Simulation summary

lacunar spinel AlV₄S₈ (F-43m) / B3LYP / spin moment per V atom 1.68 Bohr magnetons
V₂CAs MAX phase / OFR2 / spin moment per V atom 0.00 Bohr magnetons
VCl3 (R-3) / B3LYP / spin moment per V atom 1.76 Bohr magnetons
cubic GaV₄Se₈ / MS2 / spin moment per V atom 1.23 Bohr magnetons
Rh₂VSn (I4/mmm) / PBEsol / spin moment per V atom 1.02 Bohr magnetons
D022 VNi₃ / r2SCAN+D3 / spin moment per V atom 0.00 Bohr magnetons / spin moment per Ni atom 0.00 Bohr magnetons
A15-type V₃Ge / MS2 / spin moment per V atom 0.12 Bohr magnetons
1T-VSe2 (P-3m1) / revPBE+D3 / spin moment per V atom 0.39 Bohr magnetons
hexagonal VSi₂ / r2SCANh / spin moment per V atom 0.41 Bohr magnetons
VCo₃ (P6₃/mmc) / PBE0 / spin moment per V atom 2.41 Bohr magnetons / spin moment per Co atom 1.99 Bohr magnetons
cubic Laves phase HfV₂ / r²SCAN / spin moment per V atom 1.07 Bohr magnetons
rocksalt VN (Fm-3m) / revTPSS / spin moment per V atom 0.54 Bohr magnetons
cubic VO / PBEsol / spin moment per V atom 1.51 Bohr magnetons
BaV₆O₁₁ (P6₃/mmc) / MS2 / spin moment per V atom 1.41 Bohr magnetons
alpha-VIr (Cmmm) / revTPSS / spin moment per V atom 0.00 Bohr magnetons
Heusler Ni₂VSn (Fm-3m) / vdW-DF2 / spin moment per V atom 1.23 Bohr magnetons
V₆O₁₃ (C2/m) / vdW-DF-cx / spin moment per V atom 0.69 Bohr magnetons / spin moment per O atom 0.11 Bohr magnetons
D022 VAl3 (I4/mmm) / B3LYP / spin moment per V atom 0.00 Bohr magnetons
D022 VPt₃ (I4/mmm) / BEEF-vdW / spin moment per V atom 1.07 Bohr magnetons / spin moment per Pt atom 0.07 Bohr magnetons; vs expt.: VPt3 (phase not stated): ordered moment 1 μB (for V, 1.7 K, atomically ordered)
VMoO5 (P4/n) / r2SCANh / spin moment per V atom 0.66 Bohr magnetons; vs expt.: ordered moment 0.41 μB (for V, 2 K, neutron powder diffraction)
VAu₂ (Cmcm) / rVV10 / spin moment per V atom 1.92 Bohr magnetons
CdI2-type VCl₂ / PBE / spin moment per V atom 2.32 Bohr magnetons
Heusler Ru₂VSi / PBE0 / spin moment per V atom 1.04 Bohr magnetons
full-Heusler Ru₂VGe / revTPSS / spin moment per V atom 0.94 Bohr magnetons
C15 ZrV₂ (Fd-3m) / RPBE / spin moment per V atom 0.00 Bohr magnetons
cubic V₃Si / rev-vdW-DF2 / spin moment per V atom 0.00 Bohr magnetons
natalyite (NaVSi₂O₆) / optB88-vdW / spin moment per V atom 1.45 Bohr magnetons
MoPt2-type VPt₂ / r²SCAN / spin moment per V atom 1.12 Bohr magnetons
V (Im-3m) / revPBE / spin moment per V atom 0.00 Bohr magnetons
V₅Ge₃ (I4/mcm) / HSE06+D3 / spin moment per V atom 1.60 Bohr magnetons
A15 V3Sn (Pm-3n) / AM05 / spin moment per V atom 0.00 Bohr magnetons
corundum-type V2O3 (R-3c) / r²SCAN / spin moment per V atom 1.38 Bohr magnetons; vs expt.: ordered moment 1.2 μB (for V)